Calculations on Zr6CrSb2 [P-62m] (-1.5% uniaxial strain along [1-100]) with r2SCAN meta-GGA yield an atomic volume of 21.5 Å3/atom.
Calculations on As3Ga2In2Sb [P3m1, no. 156] with AM05 yield an atomic volume of 27.1 Å3/atom.
Calculations on C6H14AuN4O12 [P-1, no. 2] with r²SCAN+D3(BJ) yield an atomic volume of 9.1 Å3/atom.
With DFT (PBEsol), we obtain for Co5Pd [P4/mmm, no. 123] ((110) plane strained biaxially by +3%) an atomic volume of 11.4 Å3/atom.
Calculations on AlNi8 [I4/mmm, no. 139] with PET-OMat-S (machine-learned potential) yield an atomic volume of 11.0 Å3/atom.
Calculations on Cd2Hg2MgTe5 [Imm2, no. 44] with DFT (PBEsol) yield an atomic volume of 34.2 Å3/atom.
Experiment gives unstrained CrSi (P213) a volume of 12.33 Å³/atom (diffraction). With r2SCAN meta-GGA, we obtain for CrSi [P213] (-1.5% biaxial strain in the (111) plane) an atomic volume of 11.6 Å3/atom.
Calculations on Bi2CdSr2 [Cmc2_1, no. 36] with DFT (PBEsol) yield an atomic volume of 34.2 Å3/atom.
Experimentally, unstrained MgAu2Ga (P63/mmc) has a volume of 17.91 Å³/atom (297 K, diffraction). With PET-OMat-S (machine-learned potential), we obtain for MgAu2Ga [P63/mmc] (+1.5% biaxial strain in the (11-20) plane) an atomic volume of 18.9 Å3/atom.
With PET-OMat-S (machine-learned potential), we obtain for AsCrPt6 [P4/mmm, no. 123] an atomic volume of 15.5 Å3/atom.
With SevenNet-0 (machine-learned potential), we obtain for OSnZn3 [Pm-3m, no. 221] an atomic volume of 16.1 Å3/atom.
Calculations on Br5Ca4Sb [C2/m, no. 12] with DFT (PBEsol) yield an atomic volume of 32.4 Å3/atom.
With DFT (PBEsol), we obtain for Cd2InLiSe4 [I-42m, no. 121] ((001) plane strained biaxially by -1.5%) an atomic volume of 26.8 Å3/atom.
When Ga5Pd (I4/mcm) is measured, the volume is 17.33 Å³/atom (diffraction). Calculations on Ga5Pd [I4/mcm, no. 140] with PET-OMAD-S (machine-learned potential) yield an atomic volume of 16.9 Å3/atom.
Calculations on Al2Mo2Ti [P4/mbm, no. 127] ((110) plane strained biaxially by -2.4%) with HSE06 hybrid DFT yield an atomic volume of 14.7 Å3/atom.
With MACE-MPA-0 (machine-learned potential), we obtain for Fe3Ir2Ni5 [P3m1, no. 156] an atomic volume of 12.3 Å3/atom.
Calculations on KAg3CdC6N6 [P312] with SevenNet-0 (machine-learned potential) yield an atomic volume of 22.0 Å3/atom.
With DFT (PBEsol), we obtain for Hg3Mg2S6Zn [P3m1, no. 156] an atomic volume of 23.4 Å3/atom.
Calculations on Ba2MnS6U [Fm-3m, no. 225] (+1.5% uniaxial strain parallel to [110]) with SevenNet-0 (machine-learned potential) yield an atomic volume of 25.2 Å3/atom.
With PET-OMat-S (machine-learned potential), we obtain for Ge4HfMo2Ti3 [Amm2, no. 38] an atomic volume of 16.3 Å3/atom.
With DFT-LDA, we obtain for TaNb5P6 [Amm2] an atomic volume of 15.4 Å3/atom.
Calculations on Hf2S7SeZr2 [Cm, no. 8] (external pressure of 4 GPa) with PET-OMat-S+D3(BJ) (machine-learned potential) yield an atomic volume of 21.0 Å3/atom.
Calculations on GeMn16Sn [C2/m, no. 12] (+3.6% uniaxial strain parallel to [010]) with r2SCAN meta-GGA yield an atomic volume of 11.3 Å3/atom.
Calculations on KLuO2 [P63/mmc] (at 10 GPa) with DFT-LDA yield an atomic volume of 13.3 Å3/atom.